| Crystal | Symmetry | Case | Theory | IP [eV] | experiment |
|---|---|---|---|---|---|
| hexagonal gadolinia | - | (0001) face, 6.0 Å thick film | PBE | 5.86 | - |
| Ge2SSe | P21/m | sheet, 2 layers | PBE | 4.70 | Ge2SSe (alloy, Pnma): ionisation energy 5.6 eV (XPS) |
| alpha-quartz germania | - | (0001) face, 9.6 Å thick film | HSE06 | 9.61 | - |
| lithium orthothiophosphate | I-42m | (100) face, 11.2 Å thick film | LDA | 5.68 | - |
| GeCr2SiTe6 | R3 | two-dimensional (2D) nanosheet, number of layers: 4 | vdW-DF2 | 4.97 | - |
| InGaTe5 | I-4 | (100) surface, 7.9 Å film | PBE | 4.77 | - |
| ordered W0.5Mo0.5Se2 | - | two-dimensional (2D) nanosheet | r2SCAN | 5.40 | - |
| orthorhombic lanthanum borate | - | (010) face, 10.2 Å thick film | PBEsol | 6.35 | - |
| Fe2BaP2O8 | P-1 | (100) face, 12.1 Å thick film | vdW-DF-C09 | 4.59 | - |
| cubic lithium iodide | - | (001) face, 14.8 Å thick film | PBEsol | 5.99 | LiI (Fm-3m): ionisation energy 7.3 eV (photoemission threshold) |
| InBP2 | R3m | (11-20) face, 7.3 Å thick film | PBEsol | 5.02 | - |
| A-type scandia | - | (0001) face, 16.6 Å thick film | PBEsol | 6.95 | - |
| SnHfN2Cl2 | - | two-dimensional (2D) nanosheet | HSE06 | 7.81 | - |
| wurtzite CdS | P63mc | (11-20) surface, 8.3 Å film | PBEsol+D3(BJ) | 6.10 | CdS (P63mc): ionisation energy 7.21 eV |
| Si3Ge2Sn | P3m1 | (11-20) surface, 6.0 Å film, hydrogen-capped | PBEsol | 4.72 | - |
| Si3C | P3m1 | (11-20) face, 8.4 Å thick film | PBEsol | 4.65 | - |